Computed values

With hybrid DFT (HSE06), we obtain for Au3Cu (space group Pmmn) (+1.6% biaxial strain in the (001) plane, other dimensions held) a calculated band gap of 0.00 eV. Measurements on unstrained Au3Cu (ordered L1_2, Pm-3m) find a band gap of 0 eV (metallic, no gap).
With DFT (PBEsol), we obtain for Zn3InAlSe6 (space group R3, rhombohedral) ((0001) plane strained biaxially by +3%) a calculated smallest direct gap of 1.117 eV.
With hybrid DFT (HSE06), we obtain for ordered Sn0.45Ge0.15Si0.4 (space group C2, monoclinic) (+1% uniaxial deformation along [001]) a calculated band gap of 0.42 eV.
With AM05, we obtain for delafossite ScCuO2 (space group R-3m, rhombohedral) (+4.5% biaxial strain in (0001), no Poisson relaxation) (remark: doubtful) a hole mass (harmonic mean over directions) of 1.073 m_e.
With DFT (r2SCAN), we obtain for GdAgOSe (space group P4/nmm, tetragonal) (lattice fixed to that of LaAgOSe) a largest spin moment on one atom of 6.755 μB.
With PET-OMat-S (machine-learned potential), we obtain for Tl2SnCl6 (space group Fm-3m, cubic) ((001) plane strained biaxially by +0.75%) a volume of 30.2 Å³/atom. In the lab, unstrained Tl2SnCl6 (Fm-3m) shows a volume of 27.53 Å³/atom (diffraction).
With hybrid DFT (HSE06), we obtain for Ta2O5 (space group C2/m) (+0.8% uniaxial strain along [001]) a volume of 18.1 Å³/atom. Experimentally, unstrained Ta2O5 (Pmmm) has a volume of 12.73 Å³/atom (diffraction).
Calculations on inverse Heusler Ti2FeGa with vdW-DF-C09 yield a calculated band gap of 0.00 eV.
With DFT (PBEsol), we obtain for ZnBi2 (space group P-3m1, trigonal) (+1.8% shear, axes [1-100] and [0001]) (remark: doubtful) an energy relative to the unstrained cell of 0.486 meV/atom.
Calculations on WTiS2Se2 (space group P3m1, trigonal) with PET-MAD-S 1.6 (machine-learned potential) (remark: doubtful: it includes the strain energy of another functional's geometry) yield an energy of formation of -1.00 eV/atom.
With evGW0@r²SCAN, we obtain for B2SbAs (space group Cm, monoclinic) a calculated band gap of 1.26 eV.
Calculations on AsAt3 (space group R-3) with r²SCAN+D3(BJ) yield a lowest optical phonon at the zone centre (negative if imaginary) of 32.79 cm⁻¹.